Crystal  Symmetry  Theory  Remark  Formation energy per atom [eV/atom]  experiment
monoclinic Ga4AuAg3Zr2Mg4  Pm  r2SCAN  -  -0.31  -
hexagonal PtSc6SeS  P-6  HSE06  -  -1.08  -
HfPtGe  Pnma  PET-OMAD-S (machine-learned potential)  -  -0.97  -
D019 InNi3  -  TPSS  doubtful: it includes the strain energy of another functional's geometry  -0.08  formation enthalpy = -46.93 kJ/mol (298.15 K, experimental value quoted from Schmid)